DFT results

Within rigid-ion Morse (force field), ZrGe2O6 in P-31m is found to have a bulk modulus K of 266 GPa.

IrPt in P4/nmm (on the lattice of FePt) was studied in PBEsol, where its lowest ω_opt(Γ) (< 0 if imaginary) equals 116.8 1/cm.

Within PBEsol, hafnium titanium silicide (HfTiSi) in I4/mmm, no. 139 is found to have a lowest ω_opt(Γ) (< 0 if imaginary) of 106.1 1/cm.

sodium osmium fluoride (NaOsF₆) in R3̄m, no. 166 was studied in PBEsol+SOC (remark: doubtful), where its hole effective mass (harmonic mean over directions) equals 8.257 m₀.

Within PBEsol, Zr2CrMn2Fe in C2/m (remark: doubtful) is found to have a magnetic moment of 0.4 μB/atom.

Experiment gives unstrained MnSi (B20 cubic, P213) a highest zone-centre phonon of 450.9 cm⁻¹ (single crystal, 40 K, inelastic neutron scattering). B20 MnSi in P2₁3, no. 198 (+0.75% biaxial strain in the (001) plane) was studied in PET-OMat-S (machine-learned potential) (remark: without LO-TO splitting), where its highest-frequency Γ mode without LO–TO splitting equals 452 1/cm.

SnGeSSe in Cm, no. 8 was studied in WC, where its computed VBM–CBM gap equals 0.3 eV.

Within rMS-RPBEl, LaCoNiAs2 in I-4m2 (-3% uniaxial strain along [001], other dimensions held) (remark: doubtful: it relaxed to a cell whose proportions differ from the given one's by over 8%) is found to have a magnetic moment of 0.3 μB/atom.